Compound, Space group, System, Method, Result, expt.
Hf2CN, R-3m, "C_N[0], 28-atom simulation cell", GGA-PBE, density of states within about 0.4 eV of the Fermi energy 0.212 states/eV per atom, -
LaPtIn, P-62m, "(10-10) facet, 6.6 Å thin film", GGA-PBEsol, work function 2.75 eV, -
Ga2AlAs3, Imm2, -, PBE+D3, calculated min. direct gap 0.952 eV, -
ordered Sn0.5Ge0.5Se2, -, sheet, GGA-PBE, formation energy per atom -0.21 eV atom⁻¹, -
ZrTe5, Cmcm, "neutral Zr interstitial, 36-atom cell", rev-vdW-DF2, calculated E_gap (HOMO-LUMO) 0.000 eV, -
Ta2NbSi6, C222, "(001) surface, 13.1 Å film", GGA-PBEsol, density of states within about 0.2 eV of the Fermi energy 0.655 states/eV per atom, -
ordered W0.5Mo0.5Se0.5Te1.5, P2_1/m, "sheet, 2 layers thick", optB88-vdW, EA 4.05 eV, -
LiIn2, P-3m1, -, PBE+D3(BJ), density of states within about 0.2 eV of the Fermi energy 0.314 states/eV per atom; average band velocity magnitude at EF 9.538 10⁵ m/s, -
MgZnRh4O8, F-43m, -, SevenNet-l3i5 (machine-learned potential), Debye temperature from elastic constants 338.6 K, -
thallium indium diselenide, I4/mcm, "(101) facet, 7.6 Å thin film", HSE, calculated band gap Eg 1.82 eV, bulk TlInSe2 (I4/mcm): band gap 1.12 eV (thermal gap from electrical transport)
lead sulfide, -, "(110) film, ~8 Å thick", HSE, E_vac − E_VBM 5.09 eV, -
Ge3Si2C, P3m1, "Si_C[0], 24-atom supercell, referenced to the pure elements", GGA-PBEsol, energy of formation -2.52 eV, -